{"compound": "V3PO7", "space_group": "R3m", "system": "spins up-up-down", "method": "DFT (PBEsol)", "largest local magnetic moment (spin contribution) [Bohr magnetons]": 1.718, "E − E(FM start) [meV per V atom]": 59.10}
{"compound": "MnCr2SiSe6", "space_group": "R3", "system": "+2% biaxial strain in the (0001) plane", "method": "MS-PBEl", "largest local magnetic moment (spin contribution) [Bohr magnetons]": 4.376}
{"compound": "epsilon-triiron nitride", "system": "spins up-up-down-down", "method": "r2SCAN meta-GGA", "largest local magnetic moment (spin contribution) [Bohr magnetons]": 2.603, "measured": "Fe3N (P6322): ordered moment = 2 μB (powder, for Fe, SQUID magnetometry)"}
{"compound": "oxygen (O)", "space_group": "P41212", "system": "at 2 GPa", "method": "r2SCAN+D3(BJ)", "largest local magnetic moment (spin contribution) [Bohr magnetons]": 0.835}
{"compound": "molybdenum(IV) bromide (MoBr4)", "space_group": "C2/m", "method": "r2SCAN+rVV10", "largest local magnetic moment (spin contribution) [Bohr magnetons]": 0.826}
{"compound": "H4CuO2Cl2", "space_group": "Pmna", "system": "at 7.5 GPa", "method": "PBEsol0", "largest local magnetic moment (spin contribution) [Bohr magnetons]": 0.726}
{"compound": "V4Cd5O12", "space_group": "C2/c", "system": "on the lattice of V4Mn5O12", "method": "r2SCAN+rVV10", "largest local magnetic moment (spin contribution) [Bohr magnetons]": 1.539}
{"compound": "SnB2VO6", "space_group": "R-3", "system": "-2.4% uniaxial strain along [0001], other dimensions held", "method": "HSE06 hybrid DFT", "largest local magnetic moment (spin contribution) [Bohr magnetons]": 1.000, "E(ε) − E(0) [meV per atom]": 2.834, "uniaxial stress (+ tensile, − compressive) [GPa]": -3.010}
{"compound": "CdMnS2", "space_group": "Cm", "method": "DFT (PBEsol)", "largest local magnetic moment (spin contribution) [Bohr magnetons]": 4.088}
{"compound": "ZrMnO4", "space_group": "P21/c", "method": "LAK", "largest local magnetic moment (spin contribution) [Bohr magnetons]": 2.860}
{"compound": "PbMnZnF6", "space_group": "P312", "system": "on the lattice of BaMnZnF6", "method": "HSE06 hybrid DFT", "largest local magnetic moment (spin contribution) [Bohr magnetons]": 4.651}
{"compound": "La2VNiO6", "space_group": "R-3", "system": "+0.5% biaxial strain in the (0001) plane", "method": "HSE06 hybrid DFT", "remark": "not the ground state", "largest local magnetic moment (spin contribution) [Bohr magnetons]": 1.695}